1. Cu2MoCl6 (R-3), +1.5% biaxial strain in the (0001) plane: r2SCAN+D3(BJ) calculated E_gap 0.00 eV
2. InCd₂AgSe₄ (Cm, monoclinic): TASK calculated E_gap 0.83 eV
3. LiIn7 (Fm-3m): SevenNet-l3i5 (machine-learned potential) (remark: without LO-TO splitting) maximum zone-center phonon frequency (no LO-TO splitting) 144 cm-1
4. Pb₂Rh (Fddd, orthorhombic): PBEsol volume per atom 21.9 Å³/atom [lab value: Pb2Rh (I4/mcm): volume 21.64 Å³/atom (diffraction)]
5. Zn₂Sc₂SiGe (P6̄m2, hexagonal): PET-OMat-S (machine-learned potential) volume per atom 17.1 Å³/atom
6. Al₂K₂S₃Te (C2, monoclinic), cell parameters taken from Ag₂Al₂S₃Te: HSE06 m_e* 0.52 m_e
7. alpha-arsenic(III) telluride (C2/m, monoclinic), [001] axis strained by +3%, remaining dimensions unchanged: MVS calculated min. direct gap 0.927 eV [lab value: unstrained As2Te3 (monoclinic, C2/m): band gap 1.0 eV (0 K)]
8. AlMn₃Cr₂ (P4/mmm, tetragonal), at 10 GPa: SCAN density of states within about 0.2 eV of the Fermi energy 0.462 states/eV per atom